Computed values

Q: What does VASP (PBEsol), unrelaxed give for a film of TiN 2 nm thick with yttrium segregated at its Σ5(210) grain boundaries?
A: The log10 lifetime (h) is 1.21, the E_sol(Cu) is 0.184 eV, the copper migration energy is 1.41 eV and the grain boundary energy is 2.21 J/m2.

Task: estimate the r2SCAN result for the (211) surface plane of B2 PdCu (space group Pm-3m).
Answer: surface formation energy 1.81 J/m2

Q: What does learned potential, on a structure that it relaxed and DFT didn't give for the (001) surface plane of tetragonal Hf1 S1 Si1 (space group P4/nmm)?
A: The hydrogen adsorption energy predicted by a machine-learning interatomic potential on a structure optimised by the potential rather than by DFT is 1.18 eV, the CH3 adsorption energy E_ads by machine-learned force field (MLFF-optimised geometry, not re-optimised with DFT) is 1.83 eV and the E_ads(H) − E_ads(CH3) (ML potential energies and geometry, not DFT-relaxed) is -0.65 eV.

Q: What does PBEsol give for tetragonal La1 N4 Ni2 Th1 (space group I-42m)?
A: The ΔHf is -0.81 eV per atom.

Task: estimate the r2SCAN result for tetragonal La1 Sb1 Sr1 (space group I4/mmm).
Answer: volume 35.3 Å3/atom

Task: estimate the HSE06 result for cubic barium aluminum tantalate (space group Fm-3m).
Answer: computed minimum vertical gap between the valence and conduction bands 5.18 eV

Task: estimate the HSE (25% exact exchange in Si, 33% in Ge) defect energies with mass action result for 10^19.91 cm⁻³ Ga-doped Ge after growth at 760 °C in 10^−1 bar of hydrogen followed by an anneal at 300 °C (remark: in holes, at the solubility limit).
Answer: log10 of the doping limit in cm⁻³ 20.61

Q: What does r2SCAN give for monoclinic Ni1 O4 Pd1 (space group P2/c)?
A: The volume is 11.1 Å3/atom.

Task: estimate the r2SCAN result for orthorhombic B4 Fe1 U1 (space group Cmmm).
Answer: mass per unit volume 9.70 g cm⁻³, decomposition energy (negative if stable) -11 meV/atom, atomization energy per atom 6.31 eV per atom and density of states at the Fermi energy 0.28 per eV per atom

Q: What does HSE06 give for sulvanite copper niobium selenide?
A: The computed minimum vertical gap between the valence and conduction bands is 2.70 eV.
When it is measured, the smallest direct gap is 2.45 eV (powder, optical absorption).

Q: What does VASP (PBEsol, Makov-Payne) give for polar-phase HfO2 with a vacant 4-coordinated lattice site at Δμ(O) = −1 eV?
A: The relaxation energy for the first trapped electron is 1.15 eV, the vertical trap depth of the first electron is 3.09 eV, the correlation energy (U) is 0.190 eV and the binding energy E_bind is 0.000 eV.

Q: What does r2SCAN+rVV10 give for the (001) surface plane of tetragonal Au1 Zr2 (space group I4/mmm)?
A: The surface formation energy is 1.78 J/m2.

Q: What does PBE give for LuRe2BC (space group Cmcm) (compare: mixture)?
A: The volume per atom (PBE) is 13.26 Å3/atom and the formation energy ΔEf at the Perdew–Burke–Ernzerhof level is -0.368 eV per atom.

Q: What does PBE give for tetragonal Al1 Ge1 La2 (space group I-4m2)?
A: The computed bandgap energy is 0.00 eV.

Q: What does the study of doping limits (r2SCAN, against HSE06's band edges) give for cubic lithium hydride (space group Fm-3m)?
A: The n-type dopability limit below the conduction-band minimum (CBM) is -0.05 eV and the E_pin(p-type) − E_VBM is 1.97 eV.

Q: What does r2SCAN give for tetragonal Ge2 Ir2 K1 (space group I4/mmm)?
A: The ΔHf is -0.35 eV per atom.